Relaxed structures from a DFT study of K on As's site in As2Te3 (C2/m)

They can include metastable forms and reference structures, such as a clean host or a free molecule. Learned potentials proposed many of the starting structures, and made any amorphous part.

A periodic cell (As19KTe30, charge -2), relaxed in r2SCAN+rVV10:
50
Lattice="-0.8559 0 9.9521 7.3066 -10.0542 0.0239 7.3066 10.0542 0.0239" pbc="T T T"
Te 12.78 0.003 0.331
Te 5.407 -5.972 0.36
Te 5.383 -2.002 0.373
Te 5.387 2.008 0.378
Te 5.412 5.979 0.362
As 10.136 -4.127 1.346
As 10.131 4.132 1.349
As 10.293 0.002 1.473
As 2.797 -1.876 1.563
As 2.796 1.884 1.555
Te 7.402 -7.954 2.606
Te 7.4 7.964 2.606
Te 7.501 -3.902 2.715
Te 7.495 3.907 2.707
Te 7.641 0 2.771
Te 11.118 -2.035 3.343
Te 3.641 0.005 3.314
Te 11.114 2.038 3.344
Te 3.546 -3.986 3.389
Te 3.552 3.988 3.386
As 8.316 -6.035 4.119
As 8.308 6.038 4.116
As 8.665 -2.007 4.24
As 8.659 2.01 4.234
K 0.815 0.006 5.043
As 5.351 -2.021 5.748
As 5.333 -6.014 5.762
As 12.344 0.005 5.79
As 5.346 2.026 5.75
As 5.331 6.021 5.759
Te 10.153 -4.042 6.554
Te 2.877 -2.057 6.576
Te 2.872 2.063 6.574
Te 10.154 4.046 6.555
Te 9.956 0.003 6.686
Te 6.259 -8.042 7.232
Te 6.381 -3.994 7.235
Te 6.325 0.001 7.244
Te 6.382 4 7.232
Te 6.26 8.049 7.226
As 3.621 -3.966 8.59
As 10.865 -2.07 8.616
As 3.579 0.004 8.629
As 10.864 2.077 8.616
As 3.625 3.968 8.591
Te 8.401 -6.037 9.523
Te 8.398 6.043 9.527
Te 1.037 0 9.589
Te 8.366 -1.991 9.657
Te 8.364 1.995 9.655

A periodic cell (As19KTe30, charge +2), relaxed in r2SCAN+rVV10 with forces of up to 0.12 eV/Å left:
50
Lattice="-0.8559 0 9.9521 7.3066 -10.0542 0.0239 7.3066 10.0542 0.0239" pbc="T T T"
Te 12.695 0.028 0.213
Te 5.401 -6.006 0.346
Te 5.419 6.034 0.363
Te 5.25 -2.018 0.53
Te 5.264 2.063 0.515
As 2.634 -2.033 1.291
As 10.249 0.027 1.251
As 2.646 2.075 1.32
As 10.237 -4.01 1.627
As 10.242 4.045 1.613
Te 7.104 -7.82 2.427
Te 7.03 7.781 2.353
Te 7.468 -3.876 2.826
Te 7.463 3.879 2.828
Te 7.747 0.013 3.037
Te 5.047 0.026 3.286
Te 11.033 -2.043 3.439
Te 11.054 2.083 3.426
Te 3.412 -3.882 3.479
Te 3.431 3.938 3.488
As 8.144 -6.081 4.117
As 8.125 6.099 4.09
K 1.345 -0.042 4.35
As 8.649 -2.211 4.577
As 8.671 2.228 4.578
As 5.238 -5.978 5.715
As 12.435 0.028 5.65
As 5.239 6.018 5.716
As 5.526 -1.916 5.815
As 5.537 1.921 5.796
Te 10.001 -4.104 6.591
Te 2.996 -1.925 6.591
Te 9.978 0.012 6.6
Te 3.014 1.965 6.581
Te 9.998 4.153 6.587
Te 6.197 -8.036 7.105
Te 6.203 8.088 7.092
Te 6.349 -4.098 7.317
Te 6.348 4.127 7.307
Te 6.465 0 7.428
As 10.789 -2.035 8.501
As 10.783 2.102 8.495
As 3.634 -3.944 8.637
As 3.661 0.006 8.636
As 3.627 3.937 8.604
Te 1.037 0.031 9.446
Te 8.384 -6.079 9.625
Te 8.378 6.102 9.612
Te 8.356 -2.057 9.696
Te 8.346 2.105 9.699

A periodic cell (As19KTe30, charge +1, net moment 1 μB), relaxed in r2SCAN+rVV10 with forces of up to 0.10 eV/Å left:
50
Lattice="-0.8559 0 9.9521 7.3066 -10.0542 0.0239 7.3066 10.0542 0.0239" pbc="T T T"
Te 12.674 0.005 0.229
Te 5.372 -6.004 0.344
Te 5.373 6.01 0.337
Te 5.262 -2.012 0.489
Te 5.268 2.024 0.479
As 2.607 -2.043 1.298
As 10.252 0.002 1.29
As 2.616 2.055 1.301
As 10.192 -4.056 1.574
As 10.19 4.065 1.577
Te 7.179 -7.887 2.469
Te 7.158 7.89 2.461
Te 7.465 -3.898 2.822
Te 7.464 3.898 2.825
Te 7.717 0.002 2.978
Te 5.032 0.016 3.34
Te 3.446 -3.9 3.427
Te 11.054 -2.063 3.385
Te 11.058 2.072 3.385
Te 3.456 3.913 3.421
As 8.191 -6.099 4.116
As 8.178 6.106 4.114
As 8.668 -2.176 4.517
As 8.675 2.175 4.52
K 1.077 -0.005 4.694
As 5.251 -6.003 5.74
As 12.375 0.008 5.684
As 5.253 6.008 5.739
As 5.533 -1.919 5.784
As 5.536 1.909 5.776
Te 3.025 -1.992 6.543
Te 3.03 1.993 6.533
Te 10.015 -4.127 6.575
Te 9.933 0.006 6.599
Te 10.014 4.138 6.579
Te 6.186 -8.067 7.139
Te 6.181 8.078 7.133
Te 6.344 -4.112 7.329
Te 6.343 4.116 7.326
Te 6.456 -0.004 7.425
As 10.765 -2.105 8.529
As 10.763 2.118 8.531
As 3.645 -3.966 8.629
As 3.644 -0.001 8.611
As 3.648 3.965 8.615
Te 1.022 0.004 9.429
Te 8.364 -6.09 9.604
Te 8.359 6.094 9.605
Te 8.317 -2.066 9.688
Te 8.314 2.077 9.691

A periodic cell (As19KTe30, charge -2), relaxed in r2SCAN+rVV10:
50
Lattice="-0.8559 0 9.9521 7.3066 -10.0542 0.0239 7.3066 10.0542 0.0239" pbc="T T T"
Te 5.382 -6.127 0.369
Te 5.378 6.127 0.375
Te 12.649 -0.002 0.49
Te 5.487 -2.211 0.553
Te 5.49 2.218 0.561
As 10.092 -0.003 1.337
As 2.877 -1.97 1.442
As 2.873 1.973 1.441
As 10.109 -4.009 1.464
As 10.115 4 1.455
Te 7.321 0.004 2.523
Te 7.45 -4.132 2.711
Te 7.463 4.126 2.716
Te 7.598 -8.012 3.017
Te 7.603 8.006 3.02
Te 3.757 -4.173 3.402
Te 10.803 -1.964 3.38
Te 3.818 0.001 3.379
Te 10.819 1.958 3.371
Te 3.747 4.168 3.392
As 8.289 -1.997 4.077
As 8.305 1.994 4.08
As 1.4 -0.003 4.442
As 8.654 -6.029 4.461
As 8.661 6.024 4.466
As 5.098 -2.076 5.524
As 5.111 2.08 5.535
As 5.256 -6.023 5.758
As 5.276 6.031 5.777
As 12.76 -0.004 5.863
Te 2.604 -2.166 6.418
Te 2.61 2.172 6.413
Te 10.235 -0.002 6.505
Te 10.126 -3.96 6.656
Te 6.425 -0.001 6.661
Te 10.114 3.954 6.658
Te 6.259 -3.976 7.137
Te 6.263 3.975 7.155
Te 6.351 -8.016 7.314
Te 6.359 8.016 7.327
K 3.752 0.005 8.42
As 10.858 -1.975 8.586
As 10.864 1.97 8.58
As 3.655 -4.094 8.707
As 3.656 4.095 8.713
Te 8.327 -1.994 9.525
Te 8.331 1.992 9.528
Te 8.388 -6.063 9.65
Te 8.391 6.062 9.65
Te 0.849 -0.004 9.913

A periodic cell (As19KTe30), relaxed in r2SCAN+rVV10 with forces of up to 0.12 eV/Å left:
50
Lattice="-0.8559 0 9.9521 7.3066 -10.0542 0.0239 7.3066 10.0542 0.0239" pbc="T T T"
Te 5.359 -6.183 0.275
Te 12.517 0.002 0.259
Te 5.359 6.186 0.279
Te 5.593 -2.192 0.428
Te 0.579 0 0.403
Te 5.594 2.191 0.431
As 10.031 -3.911 1.245
As 10.033 3.91 1.245
As 9.88 -0.001 1.49
As 3.01 -2.257 1.614
As 3.017 2.254 1.618
Te 7.411 0 2.546
Te 7.487 -4.148 2.755
Te 7.484 4.148 2.759
Te 7.796 -7.994 2.974
Te 7.798 7.993 2.977
Te 3.785 -4.145 3.34
Te 10.81 -1.982 3.264
Te 10.811 1.98 3.263
Te 3.783 4.148 3.342
Te 3.96 0.002 3.409
As 8.339 -2.101 4.144
As 8.34 2.102 4.146
As 1.527 0.001 4.418
As 8.747 -5.978 4.575
As 8.751 5.978 4.578
As 5.195 -1.996 5.645
As 5.193 2.002 5.647
As 5.365 -6.043 5.699
As 5.371 6.043 5.703
As 12.736 -0.002 5.768
Te 10.145 -3.974 6.424
Te 2.697 -2.169 6.427
Te 10.208 -0.002 6.414
Te 2.697 2.171 6.431
Te 10.142 3.976 6.426
Te 6.345 -4.018 7.143
Te 6.346 4.016 7.15
Te 5.973 0.001 7.232
Te 6.32 -8.056 7.305
Te 6.324 8.056 7.306
As 10.843 -2.036 8.369
As 10.843 2.036 8.364
As 3.754 -4.043 8.675
As 3.751 4.043 8.68
K 2.722 -0.002 8.903
Te 8.274 -2.029 9.413
Te 8.274 2.03 9.412
Te 8.449 -6.105 9.616
Te 8.452 6.105 9.614

A periodic cell (As19KTe30, charge -1, atomic moments summing to 0.7 μB), relaxed in r2SCAN+rVV10:
50
Lattice="-0.8559 0 9.9521 7.3066 -10.0542 0.0239 7.3066 10.0542 0.0239" pbc="T T T"
Te 5.341 -6.137 0.333
Te 5.338 6.136 0.331
Te 12.637 0.001 0.455
Te 5.503 -2.32 0.64
Te 5.506 2.333 0.649
As 10.09 -0.003 1.33
As 10.085 -4.028 1.423
As 10.084 4.015 1.418
As 2.861 -1.975 1.455
As 2.853 1.973 1.452
Te 7.334 -0.002 2.53
Te 7.449 -4.116 2.752
Te 7.452 4.114 2.762
Te 7.573 -7.997 3.015
Te 7.581 7.991 3.013
Te 10.826 -1.985 3.333
Te 10.823 1.981 3.338
Te 3.716 -4.123 3.369
Te 3.769 -0.004 3.357
Te 3.705 4.121 3.364
As 8.33 -1.978 4.096
As 8.327 1.972 4.099
As 1.348 -0.003 4.406
As 8.639 -6.023 4.477
As 8.649 6.023 4.482
As 5.154 -2.09 5.568
As 5.176 2.089 5.577
As 5.289 -6.03 5.777
As 12.747 0 5.82
As 5.291 6.034 5.777
Te 10.216 0.001 6.438
Te 2.661 -2.103 6.466
Te 2.675 2.107 6.454
Te 10.131 -3.963 6.631
Te 10.134 3.963 6.63
Te 6.487 -0.005 6.673
Te 6.263 -3.99 7.195
Te 6.266 3.998 7.202
Te 6.352 -8.038 7.301
Te 6.353 8.035 7.3
As 10.851 -1.975 8.566
K 3.883 0.009 8.571
As 10.859 1.972 8.567
As 3.611 -4.08 8.657
As 3.607 4.077 8.652
Te 8.312 -2 9.531
Te 8.316 1.998 9.535
Te 8.361 -6.077 9.63
Te 8.362 6.067 9.627
Te 0.882 -0.005 9.871

A periodic cell (As19KTe30, charge +1, net moment 1 μB), relaxed in r2SCAN+rVV10:
50
Lattice="-0.8559 0 9.9521 7.3066 -10.0542 0.0239 7.3066 10.0542 0.0239" pbc="T T T"
Te 12.688 0.007 0.2
Te 5.367 -5.992 0.316
Te 5.37 5.992 0.306
Te 5.246 2.027 0.442
Te 5.238 -2.009 0.456
As 10.245 0.009 1.222
As 2.591 -2.054 1.257
As 2.597 2.059 1.263
As 10.195 -4.047 1.538
As 10.194 4.051 1.535
Te 7.102 7.859 2.419
Te 7.137 -7.88 2.454
Te 7.46 -3.888 2.785
Te 7.454 3.878 2.785
Te 7.72 -0.002 2.969
Te 5.016 0.018 3.299
Te 3.408 -3.908 3.387
Te 11.052 -2.071 3.357
Te 11.056 2.081 3.354
Te 3.427 3.923 3.382
As 8.162 -6.084 4.078
As 8.14 6.084 4.066
As 8.663 -2.194 4.502
K 1.197 -0.029 4.538
As 8.667 2.182 4.498
As 12.395 0.007 5.636
As 5.247 -5.99 5.688
As 5.487 1.913 5.742
As 5.239 5.999 5.686
As 5.488 -1.929 5.756
Te 10.006 -4.118 6.535
Te 2.976 -1.989 6.516
Te 2.978 1.989 6.5
Te 10.012 4.13 6.537
Te 9.951 0.008 6.559
Te 6.181 -8.053 7.089
Te 6.181 8.064 7.083
Te 6.321 -4.096 7.275
Te 6.314 4.104 7.267
Te 6.431 -0.007 7.379
As 10.775 -2.093 8.491
As 10.776 2.113 8.488
As 3.623 -3.972 8.588
As 3.599 -0.003 8.571
As 3.622 3.961 8.568
Te 0.99 0.005 9.387
Te 8.341 -6.095 9.563
Te 8.319 -2.059 9.633
Te 8.318 2.078 9.634
Te 8.341 6.096 9.556

A periodic cell (As19KTe30, charge +1, net moment 1 μB), relaxed in r2SCAN+rVV10 with forces of up to 0.10 eV/Å left:
50
Lattice="-0.8559 0 9.9521 7.3066 -10.0542 0.0239 7.3066 10.0542 0.0239" pbc="T T T"
Te 12.718 -0.004 0.212
Te 5.384 -5.996 0.339
Te 5.384 5.984 0.334
Te 5.252 -2.015 0.483
Te 5.26 2.016 0.471
As 10.279 -0.009 1.241
As 2.615 -2.056 1.279
As 2.625 2.053 1.28
As 10.221 -4.051 1.578
As 10.223 4.04 1.584
Te 7.123 -7.873 2.466
Te 7.103 7.856 2.456
Te 7.451 -3.88 2.809
Te 7.455 3.864 2.821
Te 7.748 -0.004 2.979
Te 5.061 0.005 3.305
Te 3.428 -3.906 3.428
Te 11.068 -2.073 3.388
Te 11.076 2.062 3.388
Te 3.437 3.904 3.422
As 8.156 -6.087 4.097
As 8.146 6.081 4.097
K 1.441 -0.015 4.354
As 8.667 -2.193 4.517
As 8.685 2.183 4.533
As 5.28 -6.005 5.714
As 12.486 -0.001 5.654
As 5.284 5.994 5.72
As 5.521 -1.935 5.788
As 5.525 1.91 5.779
Te 3.002 -1.985 6.53
Te 3.008 1.973 6.52
Te 10.041 -4.128 6.567
Te 10.029 -0.005 6.577
Te 10.037 4.118 6.57
Te 6.239 -8.058 7.115
Te 6.239 8.055 7.114
Te 6.352 -4.116 7.325
Te 6.355 4.102 7.323
Te 6.467 -0.011 7.405
As 10.815 -2.099 8.499
As 10.81 2.089 8.502
As 3.634 -3.967 8.619
As 3.631 -0.006 8.584
As 3.638 3.954 8.6
Te 1.022 -0.003 9.407
Te 8.361 -6.089 9.597
Te 8.357 6.077 9.601
Te 8.364 -2.071 9.657
Te 8.362 2.063 9.661

A periodic cell (As19KTe30), relaxed in r2SCAN+rVV10 with forces of up to 0.10 eV/Å left:
50
Lattice="-0.8559 0 9.9521 7.3066 -10.0542 0.0239 7.3066 10.0542 0.0239" pbc="T T T"
Te 12.71 0.001 0.244
Te 5.367 -5.98 0.364
Te 5.365 5.981 0.358
Te 5.245 -1.997 0.463
Te 5.249 2.007 0.455
As 10.256 0.002 1.238
As 2.575 -2.044 1.291
As 2.582 2.049 1.29
As 10.2 -4.061 1.56
As 10.2 4.064 1.565
Te 7.189 -7.937 2.559
Te 7.183 7.938 2.554
Te 7.476 -3.881 2.84
Te 7.474 3.879 2.838
Te 7.744 -0.001 3.004
Te 3.433 -3.915 3.387
Te 11.091 -2.084 3.375
Te 5.037 0.008 3.353
Te 11.091 2.082 3.376
Te 3.442 3.919 3.377
As 8.183 -6.087 4.12
As 8.173 6.086 4.118
As 8.706 -2.189 4.539
As 8.706 2.18 4.535
K 1.256 -0.003 4.646
As 5.26 -5.999 5.732
As 12.428 0.002 5.684
As 5.259 6 5.728
As 5.487 -1.928 5.788
As 5.49 1.918 5.785
Te 2.99 -2.031 6.517
Te 2.994 2.029 6.51
Te 10.025 -4.123 6.57
Te 9.99 0.003 6.593
Te 10.026 4.126 6.576
Te 6.208 -8.048 7.139
Te 6.206 8.049 7.136
Te 6.326 -4.11 7.325
Te 6.323 4.115 7.323
Te 6.439 -0.005 7.422
As 10.799 -2.121 8.545
As 10.8 2.123 8.541
As 3.636 -3.987 8.632
As 3.587 -0.002 8.576
As 3.636 3.986 8.622
Te 0.986 -0.004 9.397
Te 8.332 -6.097 9.598
Te 8.332 -2.059 9.65
Te 8.333 2.062 9.648
Te 8.333 6.095 9.602

A periodic cell (As19KTe30, charge -2), relaxed in r2SCAN+rVV10:
50
Lattice="-0.8559 0 9.9521 7.3066 -10.0542 0.0239 7.3066 10.0542 0.0239" pbc="T T T"
Te 5.388 -5.97 0.334
Te 12.741 0.01 0.334
Te 5.4 -2.007 0.37
Te 5.401 2.016 0.379
Te 5.413 6.006 0.36
As 10.101 4.151 1.313
As 10.143 -4.113 1.358
As 10.249 0.008 1.469
As 2.788 1.916 1.525
As 2.822 -1.834 1.604
Te 7.406 -7.949 2.576
Te 7.42 7.98 2.624
Te 7.495 -3.92 2.72
Te 7.485 3.944 2.708
Te 7.606 -0.005 2.75
Te 11.085 -2.032 3.331
Te 3.638 0.038 3.327
Te 11.07 2.037 3.323
Te 3.57 -3.996 3.376
Te 3.563 4.008 3.381
As 8.332 -6.05 4.114
As 8.337 6.059 4.127
As 8.637 -1.997 4.238
As 8.621 2.015 4.213
K 0.802 0.047 5.054
As 5.294 -6.036 5.739
As 5.328 -2.023 5.736
As 12.333 0.023 5.8
As 5.384 2.037 5.773
As 5.341 6.049 5.775
Te 10.163 -4.035 6.547
Te 10.123 4.042 6.545
Te 2.852 -2.043 6.574
Te 2.908 2.083 6.588
Te 9.934 -0.001 6.671
Te 6.237 -8.04 7.237
Te 6.346 -4.014 7.201
Te 6.356 -0.014 7.233
Te 6.249 8.084 7.244
Te 6.391 4.031 7.266
As 3.597 -3.95 8.58
As 10.837 -2.05 8.61
As 3.62 0.012 8.627
As 10.84 2.086 8.623
As 3.638 3.987 8.608
Te 8.408 -6.029 9.523
Te 8.379 6.069 9.526
Te 8.347 -2 9.633
Te 1.066 0.012 9.588
Te 8.339 1.999 9.637

A periodic cell (As19KTe30), relaxed in r2SCAN+rVV10 with forces of up to 0.12 eV/Å left:
50
Lattice="-0.8559 0 9.9521 7.3066 -10.0542 0.0239 7.3066 10.0542 0.0239" pbc="T T T"
Te 12.685 0.002 0.241
Te 5.356 5.993 0.345
Te 5.357 -5.987 0.355
Te 5.266 2.015 0.447
Te 5.264 -1.998 0.458
As 2.586 -2.033 1.293
As 10.252 0.003 1.264
As 2.594 2.044 1.291
As 10.179 -4.073 1.551
As 10.178 4.079 1.559
Te 7.23 -7.935 2.542
Te 7.22 7.943 2.54
Te 7.477 -3.897 2.841
Te 7.474 3.899 2.841
Te 7.735 0.001 2.975
Te 3.457 -3.911 3.379
Te 11.084 -2.074 3.366
Te 5.026 0.013 3.357
Te 11.085 2.077 3.37
Te 3.467 3.922 3.367
As 8.216 -6.095 4.127
As 8.204 6.1 4.126
As 8.703 -2.169 4.521
As 8.704 2.167 4.521
K 1.06 0 4.801
As 5.249 -6.007 5.746
As 12.366 0.006 5.689
As 5.248 6.013 5.743
As 5.511 -1.921 5.786
As 5.515 1.914 5.779
Te 3.01 -2.013 6.497
Te 3.018 2.018 6.492
Te 10.012 -4.125 6.571
Te 9.933 0.008 6.598
Te 10.014 4.133 6.578
Te 6.175 8.07 7.146
Te 6.179 -8.061 7.152
Te 6.334 -4.128 7.346
Te 6.331 4.133 7.341
Te 6.445 -0.001 7.423
As 3.651 -3.971 8.622
As 10.765 -2.127 8.552
As 3.611 -0.001 8.582
As 10.767 2.135 8.552
As 3.65 3.978 8.61
Te 0.999 0.001 9.404
Te 8.342 -6.094 9.602
Te 8.344 6.096 9.604
Te 8.306 -2.058 9.67
Te 8.308 2.066 9.669

A periodic cell (As39KTe60, charge -2), relaxed in r2SCAN+rVV10:
100
Lattice="-14.6132 0 -0.0479 -6.4507 10.0542 -9.9761 -6.4507 -10.0542 -9.9761" pbc="T T T"
Te -14.804 0.019 -19.648
As -17.372 0.024 -18.543
Te -12.766 -2.185 -17.284
Te -12.756 2.231 -17.271
Te -19.936 0.027 -17.126
Te -23.8 0.015 -16.671
Te -16.426 -2.004 -16.641
Te -16.422 2.042 -16.642
As -11.728 -4.002 -15.699
As -11.718 4.051 -15.685
As -18.862 -1.989 -15.609
As -18.855 2.056 -15.606
K -12.156 0.016 -14.934
As -15.139 -4.037 -14.387
As -22.391 -2.018 -14.401
As -15.322 0.009 -14.388
As -22.388 2.035 -14.392
As -15.156 4.059 -14.408
Te -17.586 -4.021 -13.397
Te -17.705 0.015 -13.359
Te -17.598 4.053 -13.42
Te -10.245 -6.008 -13.327
Te -10.179 -2.034 -13.3
Te -10.172 2.067 -13.299
Te -10.237 6.046 -13.326
Te -14.046 -6.042 -12.884
Te -21.333 -4.019 -12.878
Te -14.132 -2.017 -12.865
Te -21.341 0.002 -12.882
Te -14.141 2.046 -12.869
Te -21.325 4.042 -12.866
Te -14.062 6.064 -12.891
As -9.331 -8.039 -11.387
As -16.697 -6.11 -11.407
As -9.329 -4.046 -11.402
As -16.729 -2.05 -11.408
As -9.338 0.004 -11.427
As -16.732 2.055 -11.412
As -9.325 4.063 -11.393
As -16.724 6.119 -11.416
As -9.338 8.052 -11.39
Te -19.207 -6.009 -10.383
Te -11.884 -3.993 -10.36
Te -11.884 0.022 -10.368
Te -11.885 4.036 -10.361
Te -19.237 6.034 -10.392
Te -11.875 -8.028 -10.325
Te -19.229 -1.994 -10.305
Te -19.235 2.02 -10.31
Te -11.883 8.072 -10.329
Te -15.712 -8.023 -9.668
Te -8.364 -5.993 -9.679
Te -15.718 -4.018 -9.706
Te -8.377 -1.993 -9.662
Te -15.718 0.027 -9.721
Te -8.379 2.028 -9.662
Te -15.734 4.058 -9.723
Te -8.374 6.03 -9.676
Te -15.717 8.04 -9.686
As -18.276 4.113 -8.659
As -10.912 -5.983 -8.621
As -18.264 -4.061 -8.65
As -10.914 -1.973 -8.625
As -18.223 0.03 -8.593
As -10.914 2.038 -8.621
As -10.92 6.042 -8.624
As -18.312 -8.121 -8.436
As -18.316 8.178 -8.434
Te -13.549 -1.986 -7.182
Te -13.553 2.045 -7.186
Te -13.515 -5.999 -7.145
Te -6.234 -3.915 -7.126
Te -6.229 0.023 -7.087
Te -6.245 3.963 -7.139
Te -13.523 6.054 -7.15
Te -17.368 -6.034 -6.67
Te -10.011 -3.982 -6.673
Te -17.304 -2.002 -6.655
Te -10.042 0.023 -6.667
Te -17.309 2.039 -6.662
Te -10.02 4.026 -6.673
Te -17.382 6.061 -6.682
As -12.494 0.032 -5.689
As -12.439 -3.973 -5.635
As -5.138 -1.971 -5.599
As -5.144 2.03 -5.607
As -12.452 4.035 -5.642
As -16.012 0.008 -4.478
As -15.97 -4.005 -4.421
As -8.695 -1.983 -4.384
As -8.695 2 -4.374
As -15.977 4.021 -4.422
Te -11.151 -1.978 -3.395
Te -11.146 2.027 -3.384
Te -3.801 0.021 -3.337
Te -14.897 -1.986 -2.945
Te -7.603 0.008 -2.88
Te -14.893 2.013 -2.948
As -10.238 0.007 -1.324
Te -12.785 0.023 -0.307

A periodic cell (As19KTe30), relaxed in r2SCAN+rVV10 with forces of up to 0.11 eV/Å left:
50
Lattice="-0.8559 0 9.9521 7.3066 -10.0542 0.0239 7.3066 10.0542 0.0239" pbc="T T T"
Te 12.723 -0.015 0.246
Te 5.377 -5.989 0.36
Te 5.243 1.995 0.447
Te 5.373 5.962 0.356
Te 5.243 -2.018 0.455
As 10.257 -0.012 1.223
As 2.579 -2.069 1.283
As 2.584 2.039 1.278
As 10.211 -4.064 1.563
As 10.214 4.035 1.566
Te 7.172 -7.944 2.565
Te 7.168 7.913 2.562
Te 7.484 -3.887 2.844
Te 7.483 3.856 2.841
Te 7.77 -0.015 3.006
Te 5.063 -0.002 3.31
Te 3.44 -3.933 3.383
Te 11.104 -2.095 3.381
Te 11.107 2.066 3.383
Te 3.446 3.904 3.373
As 8.186 -6.096 4.116
As 8.178 6.063 4.116
K 1.517 -0.015 4.422
As 8.72 -2.208 4.548
As 8.722 2.169 4.544
As 5.263 -6.015 5.722
As 12.47 -0.012 5.673
As 5.262 5.99 5.721
As 5.459 -1.949 5.782
As 5.463 1.906 5.778
Te 2.962 -2.038 6.526
Te 2.968 2.007 6.517
Te 10.027 -4.129 6.57
Te 10.027 -0.01 6.588
Te 10.03 4.099 6.577
Te 6.23 -8.056 7.127
Te 6.225 8.031 7.129
Te 6.314 -4.118 7.32
Te 6.31 4.093 7.318
Te 6.42 -0.024 7.402
As 10.823 -2.126 8.538
As 10.826 2.096 8.534
As 3.631 -4.007 8.631
As 3.576 -0.019 8.573
As 3.628 3.975 8.621
Te 0.982 -0.021 9.398
Te 8.324 -6.097 9.6
Te 8.347 -2.07 9.638
Te 8.35 2.046 9.635
Te 8.329 6.066 9.6

A periodic cell (As39KTe60), relaxed in r2SCAN+rVV10 with forces of up to 0.13 eV/Å left:
100
Lattice="-14.6132 0 -0.0479 -6.4507 10.0542 -9.9761 -6.4507 -10.0542 -9.9761" pbc="T T T"
Te -14.88 -0.003 -19.585
As -17.385 0.008 -18.719
Te -12.702 -2.196 -17.238
Te -12.721 2.195 -17.23
Te -20.038 -0.014 -17.069
Te -16.507 -2.031 -16.594
Te -16.53 2.017 -16.597
Te -22.773 -0.015 -16.523
As -11.66 -4.035 -15.673
As -11.676 4.035 -15.666
As -18.868 -2.198 -15.434
As -18.903 2.186 -15.444
K -12.068 -0.003 -14.858
As -15.192 3.986 -14.48
As -15.168 -4.041 -14.448
As -15.29 -0.03 -14.414
As -22.206 -2.001 -14.328
As -22.224 1.976 -14.327
Te -17.612 -4.062 -13.396
Te -17.625 4.029 -13.416
Te -10.168 -6.022 -13.302
Te -10.026 -2.056 -13.324
Te -17.666 -0.008 -13.317
Te -10.035 2.032 -13.307
Te -10.168 6.008 -13.295
Te -14.044 -6.034 -12.925
Te -14.101 -2.05 -12.923
Te -14.118 2.015 -12.931
Te -14.043 5.989 -12.944
Te -21.219 -0.011 -12.757
Te -21.235 -4.129 -12.69
Te -21.239 4.106 -12.695
As -9.36 -7.992 -11.41
As -16.574 -6.133 -11.403
As -16.684 -2.04 -11.41
As -9.273 -0.014 -11.416
As -16.686 2.001 -11.417
As -16.557 6.089 -11.412
As -9.352 7.962 -11.41
As -9.246 -4.055 -11.334
As -9.244 4.031 -11.332
Te -11.901 -8.015 -10.381
Te -11.859 -3.991 -10.358
Te -11.836 0.001 -10.402
Te -11.888 7.998 -10.383
Te -19.126 -6.104 -10.289
Te -19.177 -2.047 -10.288
Te -19.177 2.033 -10.288
Te -11.855 3.991 -10.344
Te -19.116 6.079 -10.283
Te -15.666 -8.038 -9.685
Te -15.639 -4.03 -9.696
Te -15.678 -0.009 -9.741
Te -15.629 4.009 -9.703
Te -15.642 7.999 -9.707
Te -8.396 -6.043 -9.605
Te -8.34 -2.024 -9.613
Te -8.336 2.001 -9.619
Te -8.384 6.027 -9.608
As -18.332 -7.985 -8.572
As -10.95 -5.974 -8.581
As -10.901 -1.996 -8.631
As -18.18 0.013 -8.583
As -10.893 2.001 -8.628
As -10.933 5.978 -8.582
As -18.324 7.981 -8.584
As -18.132 -4.01 -8.544
As -18.118 4.022 -8.545
Te -13.524 -1.976 -7.165
Te -13.518 1.976 -7.165
Te -13.549 -5.968 -7.064
Te -6.174 -3.942 -7.108
Te -6.162 -0.002 -7.08
Te -6.168 3.94 -7.116
Te -13.532 5.962 -7.063
Te -10.013 -4.008 -6.683
Te -17.249 -2.018 -6.672
Te -9.987 -0.012 -6.651
Te -17.248 1.997 -6.668
Te -10.001 3.988 -6.677
Te -17.321 -6.057 -6.633
Te -17.309 6.027 -6.635
As -12.433 0 -5.652
As -12.439 -3.943 -5.618
As -5.082 -1.988 -5.585
As -5.083 1.994 -5.585
As -12.431 3.941 -5.622
As -8.653 -2.01 -4.415
As -8.663 1.965 -4.411
As -15.862 -4.043 -4.319
As -15.89 -0.016 -4.345
As -15.857 4.017 -4.316
Te -11.086 -2.012 -3.381
Te -3.739 -0.01 -3.36
Te -11.091 1.988 -3.369
Te -7.555 -0.019 -2.908
Te -14.844 -2.011 -2.821
Te -14.858 1.982 -2.813
As -10.177 -0.024 -1.378
Te -12.745 -0.019 -0.341
